We ran HSE06+D3(BJ) on the In₃Al₂As₄Sb(010) surface in Cm, No. 8 (4.3 Å film) and found that its calculated minimum direct energy gap is 2.363 eV.
When a neutral vacant yttrium site in YCu₂ in Imma, No. 74 (24-atom cell, Y-rich) is calculated with LDA (remark: doubtful: it includes the strain energy of another functional's geometry), the ΔE_f is 3.85 eV.
When In4GaAs2Sb3 in Cm is calculated with PW91 (remark: doubtful: it includes the strain energy of another functional's geometry), the enthalpy of formation is -0.17 eV per atom.
We ran PBE on the (110) surface of LaIrP in I41md (7.3 Å film) and found that its electronic DOS in a window of about ±0.2 eV centered on the Fermi energy is 0.497 states/eV per atom.
We ran PBE on the SnGeSi(100) surface in C2/m, No. 12 (18.7 Å film, hydrogen-capped) and found that its EA is 3.95 eV.
When indium at the lead position in Pb₂ZrTiO₆ in Pmm2, No. 25 (1 in 8) is calculated with PBEsol, the lattice constant a is 4.001 Å, the lattice constant b is 7.918 Å, the c is 4.284 Å, the average bond length at the dopant site (8 nearest neighbors) is 2.639 Å and the per-atom volume change ΔV/V_0 is -0.107 %.
We ran LAK on a neutral vacant tellurium site (next to 1 Mo and 2 Re) in MoReS₂Te₂ in Imm2, No. 44 (24-atom cell) and found that its electronic DOS in a window of about ±0.4 eV centered on the Fermi energy is 0.350 states/eV per atom.
We ran RPBE on the ZrSiO₄(100) surface in I4̄m2, No. 119 (7.4 Å film) and found that its VBM depth below vacuum is 5.62 eV.
We ran r2SCAN+rVV10 on the NbMoAs₄(100) surface in C2/m, No. 12 (12.6 Å film) and found that its electronic DOS in a window of about ±0.2 eV centered on the Fermi energy is 0.424 states/eV per atom.
When a neutral aluminum interstitial in Al₂PSb in P3m1, No. 156 (36-atom cell, from the pure elements) is calculated with LDA (remark: doubtful: it includes the strain energy of another functional's geometry), the ΔE_f is 1.77 eV.
We ran r2SCAN on the (11-20) surface of CuFeOSe in P3m1 (7.0 Å film) (remark: not the ground state) and found that its magnetic moment is 1.00 μB per atom.
When neutral antisite iron on the nickel sublattice in FeNiN in P4/mmm, No. 123 (24-atom cell) is calculated with PBE, the electronic DOS in a window of about ±0.4 eV centered on the Fermi energy is 0.904 states/eV per atom, the spin polarisation near the Fermi level is -31.66 %, the net spin magnetic moment per cell is 20.62 μ_B and the largest local magnetic moment (spin contribution) is 2.189 μ_B.
When SnSeS in P1 is calculated with HSE06@PBE, the calculated energy gap is 1.39 eV. When SnSeS (alloy, P-3m1) is measured, the band gap is 1.59 eV (nanostructure, diffuse reflectance).
We ran PBEsol on the Al₄GeO₈(001) surface in C2/m, No. 12 (15.1 Å film) and found that its surface energy is 1.65 J m-2.
We ran PBE on In substituting for Si (site 1 of 2) in TiNiSi2 in Pmm2 (1 in 16) and found that its energy of substitution is 1.11 eV.
When MgY₂NiCu in Cmmm, No. 65 is calculated with r2SCAN, the electronic DOS in a window of about ±0.4 eV centered on the Fermi energy is 0.739 states/eV per atom.
We ran r2SCAN on the Ni₃Sn₄(110) surface in C2/m, No. 12 (3.9 Å film) and found that its electronic DOS in a window of about ±0.2 eV centered on the Fermi energy is 0.736 states/eV per atom.
We ran SCC-DFTB (tight binding) on the (111) surface of Ag in Fm-3m (18.7 Å film) and found that its surface energy is 1.05 J m-2. Experimentally, Ag (Fm-3m) has a mean surface energy of 1.14 J/m² (crystal-vapour).
When the (100) surface of Hf3Ge2 in P4/mbm (14.2 Å film) is calculated with PBE, the calculated energy gap is 0.00 eV. When bulk Hf3Ge2 (P4/mbm) is measured, the band gap is 0 eV (metallic, no gap).
When HfMoC in Pnma, No. 62 is calculated with PBE, the lattice constant a is 11.01 Å, the lattice constant b is 3.155 Å and the c is 4.950 Å.
When a free-standing 2D crystal of MoW₃S₄Te₄ is calculated with PBE0@PBE, the calculated energy gap is 2.29 eV.
We ran SCAN on a free-standing 2D crystal of 1T-TiSe₂ (4 layers) (remark: doubtful) and found that its electron work function is 5.46 eV.
We ran LDA on the PdNi(101̄0) surface in P3̄m1, No. 164 (6.9 Å film) and found that its calculated energy gap is 0.00 eV.
When the β1-NiZn(110) surface (9.4 Å film) is calculated with PBEsol, the electron work function is 4.61 eV.